DFT results

Zn2CdHg2Se2Te3 (Cm); r²SCAN; volume per atom 30.1 Å3/atom
rhombohedral HfZrVS6 (R3, No. 146); rVV10; volume per atom 21.2 Å3/atom
trigonal Mg6Pt2Ag (P-3m1, No. 164); GGA-PBEsol; volume per atom 17.4 Å3/atom
trigonal RbLiSnBr6 (P312, No. 149); SevenNet-l3i5+D3(BJ) (machine-learned potential); volume per atom 33.6 Å3/atom
orthorhombic CsCuCdSe2 (Cmme, No. 67); GGA-PBEsol; volume per atom 28.5 Å3/atom
monoclinic Al3GaSe3S2 (Cm, No. 8); GGA-PBEsol; volume per atom 19.6 Å3/atom
Zr4CS (P2/m); GGA-PBEsol; volume per atom 18.3 Å3/atom
orthorhombic Au4Si (C222_1, No. 20); PET-OMAD-S (machine-learned potential) (remark: doubtful: it relaxed to a cell whose proportions differ from the given one's by over 8%); volume per atom 17.4 Å3/atom
Ba2SiO2S2 (P21/m); r2SCAN+D4; volume per atom 21.8 Å3/atom
Pd3Au2SnAs2 (Cm); r²SCAN (remark: doubtful: it relaxed to a cell whose proportions differ from the given one's by over 8%); volume per atom 18.3 Å3/atom
orthorhombic CaCoO2 (Cmmm, No. 65); PET-OMat-S (machine-learned potential); volume per atom 12.4 Å3/atom
orthorhombic CaRhFeP2 (F222, No. 22); r²SCAN; volume per atom 14.9 Å3/atom
α-Ge; GGA-PBEsol; volume per atom 23.0 Å3/atom; vs experimental value: volume 22.63 Å³/atom (298 K, diffraction)
InB2NSb2 (Cm); MACE-MPA-0 (machine-learned potential); volume per atom 18.5 Å3/atom
monoclinic MnVB6 (Cm, No. 8); HSE06; volume per atom 7.6 Å3/atom
Rb2K2ZnP2 (R3m); GGA-PBEsol; volume per atom 35.3 Å3/atom
orthorhombic Y2Ni2Ga (Immm, No. 71); GGA-PBEsol; volume per atom 17.9 Å3/atom
YbAu2 (I4/mmm); r²SCAN (remark: doubtful); volume per atom 20.8 Å3/atom; vs experimental value: volume 19.53 Å³/atom (diffraction)
monoclinic HfSi3Ge3C7 (Cm, No. 8); PET-OMAD-S (machine-learned potential); volume per atom 11.7 Å3/atom
cubic Ti3Ir (Fm-3m, No. 225); GGA-PBEsol; volume per atom 15.0 Å3/atom; vs experimental value: Ti3Ir (Pm-3n): volume 15.71 Å³/atom (diffraction)
L12 AlCu3 (Pm-3m); SevenNet-l3i5 (machine-learned potential); volume per atom 12.5 Å3/atom
orthorhombic Ca3Zn3Cd (Imm2, No. 44); optB88-vdW; volume per atom 24.7 Å3/atom
rhombohedral YBiC3N6 (R3c, No. 161); r²SCAN; volume per atom 17.0 Å3/atom
orthorhombic RbK3C4O4 (Amm2, No. 38); GGA-PBEsol; volume per atom 16.5 Å3/atom
CsBrF (I4/mmm); r²SCAN; volume per atom 30.9 Å3/atom
orthorhombic TaNbPt4Al10 (Cmmm, No. 65); PET-OMat-S (machine-learned potential); volume per atom 15.5 Å3/atom
orthorhombic Ta3O7F (Cmmm, No. 65); GGA-PBEsol; volume per atom 12.0 Å3/atom
orthorhombic V5Re6Si (Cmmm, No. 65); PET-MAD-S 1.6 (machine-learned potential); volume per atom 13.7 Å3/atom
monoclinic CuBSSe (Cc, No. 9); HSE06; volume per atom 15.5 Å3/atom
monoclinic PtTa2Te2Se4 (C2/m, No. 12); r2SCAN+rVV10; volume per atom 23.9 Å3/atom
hexagonal TaRh3 (P6_3/mmc, No. 194); PET-OMat-S (machine-learned potential); volume per atom 14.8 Å3/atom; vs experimental value: TaRh3 (Pm-3m): volume 14.38 Å³/atom (diffraction)
tetragonal GdNi4As2 (P4_2/mnm, No. 136); GGA-PBEsol; volume per atom 13.7 Å3/atom